Computed values

Experimentally, Ga0.6Al0.4N (alloy, wurtzite, P63mc) has a band gap of 4.22 eV (film, 295 K, optical transmission). HSE06 gives tetragonal ordered Ga0.6Al0.4N (space group I-4m2, no. 119) (pressurized to 6 GPa) a computed direct band gap of 4.021 eV. PBEsol predicts that cubic Ba-Sr-Ag-Bi compound BaSrAgBi (space group F-43m, no. 216) (+4.5% (111) biaxial strain, out-of-plane dimension fixed) (remark: doubtful: the gap is so narrow that the bands may be crossed or inverted) has a computed direct band gap of 0.360 eV. WC gives Mg2ZnO3 (space group P4/nmm) a computed direct band gap of 3.243 eV. LAK predicts that rhombohedral lutetium gold telluride (LuAuTe2) (space group R-3m, no. 166) (with the lattice vectors of ScAuTe2) has a computed direct band gap of 1.360 eV. When B (amorphous) is measured, the smallest direct gap is 2.08 eV (298 K, onset of direct absorption, tentative assignment, 0.37 um film, optical absorption). HSE06 predicts that α-elemental boron (space group R-3m, no. 166) (uniaxial [11-20] strain of +2.25%) has a computed direct band gap of 2.709 eV. RS-DDH gives orthorhombic Hf2N2S (space group Immm, no. 71) a computed direct band gap of 3.075 eV. DD-RSH-CAM+SOC predicts that hexagonal rubidium lutetium sulfide (RbLuS2) (space group P63/mmc, no. 194) (with the lattice vectors of RbScS2) has a computed direct band gap of 4.592 eV. HISS gives SnB2TiO6 (space group R-3) (-0.8% biaxial strain in the (11-20) plane) a computed direct band gap of 3.600 eV. PBEsol predicts that orthorhombic scandium gallium aluminum nitride (Sc4GaAlN6) (space group Amm2, no. 38) has a computed direct band gap of 0.574 eV. r²SCANh gives calcium titanate-type magnesium aluminium oxide (uniaxial [001] strain of +1%) a computed direct band gap of 7.001 eV. MS2 predicts that InAl2As2Bi (space group P3m1) (on the lattice of InAl2As2Sb) has a computed direct band gap of 0.260 eV. r²SCAN predicts that tetragonal rubidium barium magnesium antimonide (Rb2BaMgSb2) (space group P-4m2, no. 115) has a computed direct band gap of 1.155 eV. PBEsol0 predicts that NH4At (space group Imm2) (-1% biaxial strain in the (001) plane) has a computed direct band gap of 4.461 eV. LDA gives orthorhombic Ga6P2As3Sb (space group Pmm2, no. 25) (remark: doubtful: the gap is so narrow that the bands may be crossed or inverted) a computed direct band gap of 0.094 eV. SOGGA11 gives rhombohedral LuAlCO (space group R-3m, no. 166) a computed direct band gap of 1.707 eV. SCAN gives trigonal AlBNP (space group P3m1, no. 156) (uniaxial [1-100] strain of -3%) a computed direct band gap of 1.600 eV. HISS+SOC gives monoclinic PbSnTeSe (space group P21/m, no. 11) (shear strain of +3.6% between the [100] and [010] directions) a computed direct band gap of 0.611 eV, a ΔE vs. the undeformed cell of 3.040 meV per atom and a shear stress of 0.869 GPa. HSE12s predicts that tetragonal MgCdSi2Sb4 (space group I-4, no. 82) has a computed direct band gap of 1.361 eV. M06 predicts that tetragonal ordered AlP0.6Sb0.4 (space group I-4m2, no. 119) has a computed direct band gap of 2.192 eV. DSH gives trigonal indium gallium aluminum phosphide (In2GaAl3P6) (space group P31m, no. 157) a computed direct band gap of 2.659 eV. DSH gives trigonal ordered Mg0.125Cd0.875Te (space group P3m1, no. 156) a computed direct band gap of 2.129 eV. HSE06 predicts that trigonal gallium aluminum arsenide (Ga2AlAs3) (space group P3m1, no. 156) (+3.6% (0001) biaxial strain, out-of-plane dimension fixed) has a computed direct band gap of 0.927 eV, a ΔE vs. the undeformed cell of 31.66 meV per atom and an average of the two in-plane principal stresses (tension taken as positive) of 5.654 GPa. HSE06 predicts that orthorhombic AlB4N3P2 (space group Imm2, no. 44) has a computed direct band gap of 1.758 eV. PBEsol predicts that monoclinic Cu4Hg2SiGeS8 (space group Pm, no. 6) has a computed direct band gap of 0.296 eV. HSE06 gives GeSi2 (space group P-3m1) (+1% biaxial strain in the (0001) plane, other dimensions held) a computed direct band gap of 1.719 eV. TASK predicts that monoclinic barium silver titanium fluoride (BaAg2TiF8) (space group P2/m, no. 10) has a computed direct band gap of 2.476 eV. PBE0 gives monoclinic cadmium mercury sulfide (CdHg2S3) (space group Cc, no. 9) a computed direct band gap of 1.546 eV. In experiments on Cd0.25Zn0.75S (alloy, P63mc), the band gap is 3.2 eV (film, optical absorption). HSE06 gives CdZn3S4 (space group Amm2) (+0.8% biaxial strain in the (001) plane) a computed direct band gap of 2.829 eV. DD-RSH-CAM predicts that cubic Ge2SiN4 (space group Fd-3m, no. 227) has a computed direct band gap of 3.668 eV. HSE06+D3(BJ) predicts that rhombohedral Sb2Se2Te (space group R-3m, no. 166) has a computed direct band gap of 0.751 eV. ωB97X gives monoclinic GaAl2As2Bi (space group Cm, no. 8) a computed direct band gap of 4.927 eV. AM05 predicts that monoclinic cadmium hafnium oxide (Cd2HfO4) (space group C2/m, no. 12) has a computed direct band gap of 1.827 eV.